When Zr3Fe4Ge2Si2 (Immm) is calculated with r2SCAN, the largest on-site spin moment (sphere-integrated) is 2.28 μ_B and the relative energy of the lowest-lying non-altermagnetic spin structure (lowest altermagnet taken as zero) is -143 meV per magnetic atom.
When KBaFeO3 (Cmce) is calculated with r2SCAN+U, the largest on-site spin moment (sphere-integrated) is 3.65 μ_B and the relative energy of the lowest-lying non-altermagnetic spin structure (lowest altermagnet taken as zero) is -1.0 meV per magnetic atom.
We ran r2SCAN on Cs2Zn2F7 (Cmmm) and found that its largest on-site spin moment (sphere-integrated) is 0.17 μ_B.
When Mn3Pd5 (P4/mmm) is calculated with r2SCAN, the largest on-site spin moment (sphere-integrated) is 4.08 μ_B. Experiment gives Mn3Pd5 (orthorhombic, Cmmm) an ordered moment of 3.4 μB (powder, for Mn, other of two inequivalent Mn sites, neutron diffraction).
We ran r2SCAN+U on Cs2USCl5 (I4mm) and found that its largest on-site spin moment (sphere-integrated) is 1.14 μ_B.
When Mn3Pt12Au (P4/mmm) is calculated with r2SCAN, the largest on-site spin moment (sphere-integrated) is 4.09 μ_B.
When Tl2TcI2Cl4 (C2/m) is calculated with r2SCAN+rVV10, the largest on-site spin moment (sphere-integrated) is 2.03 μ_B.
We ran r2SCAN on CaRuO4 (Pbcn) and found that its largest on-site spin moment (sphere-integrated) is 0.84 μ_B and its relative energy of the lowest-lying non-altermagnetic spin structure (lowest altermagnet taken as zero) is -3.3 meV per magnetic atom.
We ran r2SCAN+U+rVV10 on CuSeO3 (P21/m) and found that its largest on-site spin moment (sphere-integrated) is 0.67 μ_B and its relative energy of the lowest-lying non-altermagnetic spin structure (lowest altermagnet taken as zero) is -14 meV per magnetic atom. When CuSeO3 (P21/c) is measured, the ordered moment is 0.73 μB (for Cu, the larger of two copper sites' moments, at 1.5 K, by neutron diffraction, on a powder and a single crystal).
We ran r2SCAN+U on Mn3Sn(PO4)6 (P1) and found that its largest on-site spin moment (sphere-integrated) is 2.56 μ_B.
We ran r2SCAN on Sr2FeGa3 (P6_3/mmc) and found that its largest on-site spin moment (sphere-integrated) is 2.78 μ_B, its mean spin splitting ⟨ΔE_s⟩ of the filled bands (topmost 1 eV) is 0.040 eV, its average spin splitting in the lowest 1 eV of unoccupied states is 0.061 eV, its maximum current spin polarization is 0.0 % and its relative energy of the lowest-lying non-altermagnetic spin structure (lowest altermagnet taken as zero) is 0.7 meV per magnetic atom.
We ran r2SCAN+U on Mg(VO)2(PO4)2 (C2/m) and found that its largest on-site spin moment (sphere-integrated) is 0.71 μ_B.
We ran r2SCAN+U on CaCoF5 (P21/c) and found that its largest on-site spin moment (sphere-integrated) is 3.11 μ_B and its relative energy of the lowest-lying non-altermagnetic spin structure (lowest altermagnet taken as zero) is -0.5 meV per magnetic atom.
When LaCo4Al (Cmmm) is calculated with r2SCAN, the largest on-site spin moment (sphere-integrated) is 1.84 μ_B and the relative energy of the lowest-lying non-altermagnetic spin structure (lowest altermagnet taken as zero) is -209 meV per magnetic atom.
We ran r2SCAN on Li2MnSnS4 (Pc) and found that its largest on-site spin moment (sphere-integrated) is 4.20 μ_B and its relative energy of the lowest-lying non-altermagnetic spin structure (lowest altermagnet taken as zero) is -2.8 meV per magnetic atom.
We ran r2SCAN+U on Li5Mn5O12 (C2/m) and found that its largest on-site spin moment (sphere-integrated) is 3.30 μ_B.
When La3FeIn3Ge2 (P-62m) is calculated with r2SCAN, the largest on-site spin moment (sphere-integrated) is 2.68 μ_B.
When C10H6CuN4NiS4 (P4_2/mmc) is calculated with r2SCAN+rVV10, the largest on-site spin moment (sphere-integrated) is 0.60 μ_B.
When CaZrMn4Si4 (P4/mmm) is calculated with r2SCAN, the largest on-site spin moment (sphere-integrated) is 2.38 μ_B and the relative energy of the lowest-lying non-altermagnetic spin structure (lowest altermagnet taken as zero) is -125 meV per magnetic atom.
When Y2TiVO6 (P2_1/c) is calculated with r2SCAN+U, the largest on-site spin moment (sphere-integrated) is 2.09 μ_B, the mean spin splitting ⟨ΔE_s⟩ of the filled bands (topmost 1 eV) is 0.021 eV, the average spin splitting in the lowest 1 eV of unoccupied states is 0.023 eV and the relative energy of the lowest-lying non-altermagnetic spin structure (lowest altermagnet taken as zero) is 0.0 meV per magnetic atom.
We ran r2SCAN on La2Co2Ga (Immm) and found that its largest on-site spin moment (sphere-integrated) is 1.20 μ_B.
When V5Au (Cmmm) is calculated with r2SCAN, the largest on-site spin moment (sphere-integrated) is 1.31 μ_B.
We ran r2SCAN+U+rVV10 on Mn(SO4)2 (C2/m) and found that its largest on-site spin moment (sphere-integrated) is 2.75 μ_B.
We ran r2SCAN+U on TlBi2FeO6 (P2_1/c) and found that its largest on-site spin moment (sphere-integrated) is 3.98 μ_B and its relative energy of the lowest-lying non-altermagnetic spin structure (lowest altermagnet taken as zero) is -0.9 meV per magnetic atom.